Within r²SCAN+U, Mo2CrLiO8 (space group #12) is found to have a formation enthalpy of -2.10 eV per atom.
Fe3Ca2Sr3O12 (space group #1) was studied in r²SCAN+U, where its mass per unit volume equals 4.80 g/cm³, its formation energy ΔE_cp relative to the most competing phases equals 71 meV/atom and its DOS at the Fermi level equals 0.09 per eV per atom.
AgLiB2O4 (space group #1) was studied in r²SCAN+rVV10, where its elastic shear modulus equals 29 GPa and its Young's modulus of elasticity equals 75 GPa.
SnNa4S4 (space group #114) was studied in PBE, where its K_0 equals 21 GPa.
AcCsCl4 (space group #123) was studied in PBE, where its average volume per atom equals 35.2 Å³ per atom.
Within r²SCANh, ZnFeRbAs2 (space group #119) is found to have a formation enthalpy of -0.47 eV per atom.
Ni3Sn-type CdMg3 was studied in r²SCAN, where its magnetization M equals 0.00 Bohr magnetons per atom.
Within DD-r²SCANH with spin-orbit coupling, Li2CuVO4 (space group Pmn21) is found to have a smallest vertical gap relative to the band gap E_g, both from DD-r2SCANH of 0.10 eV.
Within PBE, YTaO6Te (space group #11) is found to have a calculated min. direct gap of 3.06 eV.
VHf2O5 (space group #63) was studied in PBE, where its formation enthalpy equals -2.92 eV per atom.
Within HSE06, Lu6Sr2O11 (space group #12) is found to have an average volume per atom of 14.1 Å³ per atom.
BiLuBa2O6 (space group #148) was studied in PBE, where its average volume per atom equals 15.9 Å³ per atom.
Ca3BaSe4 (space group #221) was studied in r²SCAN, where its average volume per atom equals 29.3 Å³ per atom.
Within r²SCAN, AuNbS2 (space group P-6m2) is found to have a magnetization M of 0.00 Bohr magnetons per atom.
pseudocubic In2CdSe4 was studied in r²SCAN+rVV10, where its mass per unit volume equals 5.46 g/cm³, its formation energy ΔE_cp relative to the most competing phases equals -21 meV/atom and its crystal binding energy relative to isolated atoms equals 3.20 eV per atom. Measurements on it find a density of 5.54 g/cm³ (direct experimental density, not x-ray).
Within PBE, AlCsTe2 (space group #119) is found to have a formation enthalpy of -0.76 eV per atom.
YCd2 (space group P6/mmm) was studied in r²SCAN, where its formation enthalpy equals -0.39 eV per atom.
FeK2F5 (space group #12) was studied in r²SCAN+U, where its average volume per atom equals 14.9 Å³ per atom. Experiment gives FeK2F5 (C2/m) a volume of 15.10 Å³/atom (296 K, diffraction).
MgK2Cl4 (space group #139) was studied in r²SCAN+rVV10, where its average volume per atom equals 26.5 Å³ per atom.
Cu2PbSiS4 (space group #121) was studied in r²SCAN, where its magnetization M equals 0.00 Bohr magnetons per atom.
CaV2O5 (space group Pmmn) was studied in constrained RPA (on r²SCAN's bands without spin), where its energy needed to transfer an electron from one ion to another, normalized by its orbitals' broadening from hopping equals 2.38, its cRPA U/W ratio of the frontier d bands equals 2.33 and its Hubbard parameter U of the frontier d bands in the constrained random-phase approximation equals 2.9 eV.
Within r²SCAN+U, CrAg2F6 (space group #5) is found to have an average volume per atom of 14.1 Å³ per atom.
Cs2Te (space group #62) was studied in PBE, where its magnetization M equals 0.00 Bohr magnetons per atom.
Within PBE, CdTlCl3 (space group #62) is found to have a mass per unit volume of 4.97 g/cm³, a formation energy ΔE_cp relative to the most competing phases of -14 meV/atom and a crystal binding energy relative to isolated atoms of 2.53 eV per atom. Experiment gives CdTlCl3 (phase not stated) a density of 5.31 g/cm³.